{"compound": "HgZn3TeSe3", "space_group": "No. 6", "method": "r²SCAN", "volume [Å³/atom]": 26}
{"compound": "AgGaO2", "space_group": "No. 122", "method": "PBEsol", "volume [Å³/atom]": 13, "lab value": "AgGaO2 (Pna21): volume 13.59 Å³/atom (293 K, diffraction)"}
{"compound": "HfTi2MoN4", "space_group": "No. 156", "method": "r²SCAN", "volume [Å³/atom]": 10}
{"compound": "InVO4", "space_group": "F-43m", "method": "MS-PBEl", "volume [Å³/atom]": 27, "lab value": "InVO4 (Cmcm): volume 13.53 Å³/atom (diffraction)"}
{"compound": "YRu2P2", "space_group": "I4/mmm", "method": "SevenNet-0 (machine-learned potential)", "volume [Å³/atom]": 16}
{"compound": "W5Fe", "space_group": "P4/mmm", "method": "MACE-MPA-0 (machine-learned potential)", "volume [Å³/atom]": 15}
{"compound": "Mg3Cd3Zn4Sn2", "space_group": "No. 139", "method": "WC", "volume [Å³/atom]": 19}
{"compound": "Hg2SnSiAs4", "space_group": "No. 82", "method": "PET-MAD-S 1.6 (machine-learned potential)", "volume [Å³/atom]": 26}
{"compound": "GaN", "system": "-1.2% uniaxial strain parallel to [1-100]", "method": "PET-OMat-S (machine-learned potential)", "volume [Å³/atom]": 12, "lab value": "unstrained GaN (P63mc): volume 11.52 Å³/atom (diffraction)"}
{"compound": "AgInTe2O8", "space_group": "No. 12", "system": "+1.5% isotropic strain within the (001) plane", "method": "PBEsol", "remark": "doubtful: it relaxed to a cell whose proportions differ from the given one's by over 8%", "volume [Å³/atom]": 16}
{"compound": "TaIrSi", "space_group": "No. 216", "system": "-4.5% uniaxial strain parallel to [111]", "method": "HSE06", "volume [Å³/atom]": 17, "lab value": "unstrained TaIrSi (Pnma): volume 14.64 Å³/atom (diffraction)"}
{"compound": "Pb2MgSnSe4", "space_group": "No. 10", "system": "+2.25% uniaxial strain parallel to [010]", "method": "CHGNet 0.3.0 (machine-learned potential)", "volume [Å³/atom]": 27}
{"compound": "LuAsS2", "space_group": "No. 8", "method": "PET-MAD-S 1.6+D3(BJ) (machine-learned potential)", "volume [Å³/atom]": 25}
{"compound": "CdBiP", "space_group": "No. 24", "method": "r²SCAN", "volume [Å³/atom]": 28}
{"compound": "Pd7Cd", "space_group": "No. 225", "system": "+2.4% uniaxial strain parallel to [110]", "method": "r²SCAN", "volume [Å³/atom]": 15}
{"compound": "SrZrO3", "space_group": "No. 148", "method": "PBEsol", "volume [Å³/atom]": 15, "lab value": "SrZrO3 (Pnma): volume 13.79 Å³/atom (diffraction)"}